Simulation summary

crystal	symmetry	functional	cell volume per atom [A^3/atom]	experimental value
Cs₆SbAs	R-3m	r²SCAN+rVV10	44.2	-
Ca₂ZrP₂Cl₂	R-3m	DFT (PBE)	25.7	-
zinc(II) cyanide (Zn(CN)₂)	P4₂nm	HSE06 hybrid DFT	20.9	-
W₂CrB₆	Cmcm	r2SCAN meta-GGA	9.1	-
RbSbS₂	P-1	r²SCAN+rVV10	29.3	RbSbS2 (P1): volume 29.52 Å³/atom (diffraction)
Li2TlGaO4	I-42m	r2SCAN meta-GGA	11.9	-
FeZn	P4/mmm	r2SCAN meta-GGA	12.5	-
CrBe4Al	P3m1	DFT (PBEsol)	9.4	-
Ca₂NiOsO₆	P2₁/c	DFT (PBE)	11.5	-
orthorhombic barium fluoride	-	DFT (PBE)	18.6	BaF2 (Fm-3m): volume 19.86 Å³/atom (diffraction)
IrGe	C2/m	r2SCAN meta-GGA	16.0	IrGe (Pnma): volume 15.37 Å³/atom (diffraction)
Pt₂HgZn	P4/mmm	r2SCAN meta-GGA	15.9	-